DFT results

crystal	symmetry	system	functional	remark	result	measured
Cu5AgO2	Cm	-	DFT (PBEsol)	-	Voigt–Reuss–Hill shear modulus 24.62 GPa; Young's modulus (Voigt–Reuss–Hill average) 69.28 GPa; ω_max(Γ) of the simulation cell 561.2 cm-1; Poisson's ratio (Voigt–Reuss–Hill average) 0.407; aggregate compressional wave velocity VP 4.381 km s⁻¹; transverse elastic wave velocity in the polycrystal 1.735 km s⁻¹	-
cubic SrHfF6	Fm-3m	-	SevenNet-l3i5 (machine-learned potential)	without LO-TO splitting	highest-frequency Γ mode without LO–TO splitting 621 cm-1	-
hexagonal YPtAs	P6_3mc	-	DFT (PBEsol)	-	enthalpy of formation -1.24 eV per atom	-
CuGaCl4	I-4	+2% biaxial strain in the (001) plane	DD-r²SCANH	-	calculated VBM–CBM gap 5.67 eV	-
tetragonal TaTiGe	I4/mmm	-	DFT (PBEsol)	-	average volume per atom 15.9 Å3/atom	-
CsCl-type CsAu	-	-	DFT (PBEsol)	without LO-TO splitting	highest-frequency Γ mode without LO–TO splitting 60 cm-1	-
rhombohedral KLi2Sb	R-3m	-	DFT (PBEsol)	-	direction-averaged hole mass mh (harmonic mean) 0.289 m0; Voigt–Reuss–Hill shear modulus 14.09 GPa; Young's modulus (Voigt–Reuss–Hill average) 33.27 GPa; elastic stiffness constant C11 66.05 GPa; elastic stiffness constant C12 9.94 GPa	-
Y3Sc2AlN6	P4/mmm	-	HSE12	-	calculated lowest direct bandgap 1.366 eV; Voigt–Reuss–Hill shear modulus 146.4 GPa; Young's modulus (Voigt–Reuss–Hill average) 350.6 GPa; elastic stiffness constant C11 389.9 GPa; elastic stiffness constant C12 77.27 GPa; elastic stiffness constant C13 106.3 GPa	-
delafossite LaCuO2	-	under uniaxial strain of +1% in the [11-20] direction	SCAN0	-	calculated lowest direct bandgap 4.836 eV; strain energy Es 0.534 meV/atom; axial stress under uniaxial loading (tensile positive) 1.363 GPa	-
tetragonal ordered Si2.5Ge0.5C2	I-4	-	DFT (LDA)	-	enthalpy of formation 0.03 eV per atom	-
trigonal ordered Hg0.5Zn0.5S0.5Se0.5	P3m1	(0001) in-plane biaxial strain of +1%	DFT (r2SCAN)	-	strain energy Es 1.415 meV/atom; mean biaxial stress (tension positive) 0.924 GPa	-
tetragonal Ru2Co2PtNi	P4/mmm	-	r²SCAN+SOC	-	magnetic moment per atom 1.04 μ_B/atom	-
monoclinic GaVO4	P2/c	-	OFR2	doubtful	direction-averaged hole mass mh (harmonic mean) 1.057 m0	-
Pt3S2SeOTe2	Cm	-	DFT (PBEsol)	-	crystallographic density Dx 9.517 g/cm³; mean nearest-neighbour distance 2.387 Å; cell parameter a 19.08 Å; b 3.704 Å; cell length c 4.935 Å; interaxial angle β in the conventional cell 90.13 degrees	-
211 MAX phase V2AlC	-	under uniaxial strain of +4.5% in the [1-100] direction	optB88-vdW	-	density of states N(E) averaged over approximately EF ± 0.2 eV 0.635 states/eV per atom; strain energy Es 20.24 meV/atom; axial stress under uniaxial loading (tensile positive) 11.60 GPa	-
trigonal BaLaZn2Si2	P-3m1	-	hybrid DFT (HSE06)	-	calculated VBM–CBM gap 0.00 eV	-
orthorhombic TaSi2C3	Imm2	-	PET-OMat-S (machine-learned potential)	-	enthalpy of formation 0.05 eV per atom	-
tetragonal CoNiSi2	P4mm	using the PtNiSi2 cell parameters	DFT (r2SCAN)	-	Drude plasma energy ħω_p along the c axis 4.236 eV; ρ × λ (directional average) 19.16 10⁻¹⁶ Ω m²; resistivity–mean free path product in the basal plane 23.86 10⁻¹⁶ Ω m²; ρλ product along [001] 13.74 10⁻¹⁶ Ω m²	-
orthorhombic Y2WN4	Fddd	-	vdW-DF2	-	enthalpy of formation -1.65 eV per atom	-
trigonal Mn3VSe8	P-3m1	-	hybrid DFT (HSE06)	doubtful: it includes the strain energy of another functional's geometry	MnSe2–VSe2 mixing energy (P-3m1 endmembers as reference) 0.724 meV/atom	-
BeCdHgS3	P3m1	-	DFT (r2SCAN)	without LO-TO splitting	highest-frequency Γ mode without LO–TO splitting 607 cm-1	-
B1 InP	-	-	PET-MAD-S 1.6 (machine-learned potential)	-	average volume per atom 20.7 Å3/atom	InP (F-43m): volume = 25.27 Å³/atom (diffraction)
YSeF	P63mc	-	DFT (r2SCAN)	-	conduction-band effective mass 1.16 m0	-
Hf2NiAg	Fm-3m	-	DFT (PBEsol)	-	average volume per atom 17.3 Å3/atom	-
orthorhombic SrS3	Aea2	-	DFT (PBEsol)	-	frequency of the lowest Γ-point optical mode (negative values denote imaginary frequencies) 38.04 cm-1	-
orthorhombic ordered PbSnS0.5Se1.5	Pmm2	-	PET-OMat-S (machine-learned potential)	-	frequency of the lowest Γ-point optical mode (negative values denote imaginary frequencies) -90.48 cm-1	-
tetragonal Sr2SeH2	I4/mmm	-	DFT (PBEsol)	-	frequency of the lowest Γ-point optical mode (negative values denote imaginary frequencies) 99.52 cm-1; direction-averaged optical dielectric constant 5.226; n∞ (orientational average) 2.286; optical birefringence (extraordinary minus ordinary) 0.019	-
AuCuIn4	I422	-	r²SCAN+rVV10	doubtful: it includes the strain energy of another functional's geometry	enthalpy of formation -0.11 eV per atom	-
orthorhombic CaSn2Se3	Immm	-	DFT (LDA)	-	frequency of the lowest Γ-point optical mode (negative values denote imaginary frequencies) 53.79 cm-1	-
tetragonal CoAlGe	P4/nmm	(110) in-plane biaxial strain of +2%	hybrid DFT (HSE06)	without LO-TO splitting	highest-frequency Γ mode without LO–TO splitting 341 cm-1	-
monoclinic In4O5Te	C2/m	-	DFT (r2SCAN)	-	density of states N(E) averaged over approximately EF ± 0.2 eV 0.085 states/eV per atom	-
monoclinic PbTaNbO6	Cm	-	DFT (r2SCAN)	-	crystallographic density Dx 7.155 g/cm³; mean nearest-neighbour distance 1.939 Å; cell parameter a 10.01 Å; b 3.858 Å; cell length c 7.593 Å; interaxial angle β in the conventional cell 114.0 degrees	-